DFT results

GGA-PBEsol run on rock-salt molybdenum mononitride finished: volume per atom = 9.9 Å³ per atom [measured: MoN (P63mc): volume = 10.01 Å³/atom (diffraction)]
GGA-PBEsol run on Ba-In-Bi compound Ba2InBi5 (space group I4mm, no. 107) finished: lowest Γ-point phonon frequency excluding acoustic modes (imaginary reported as negative) = 19.52 cm-1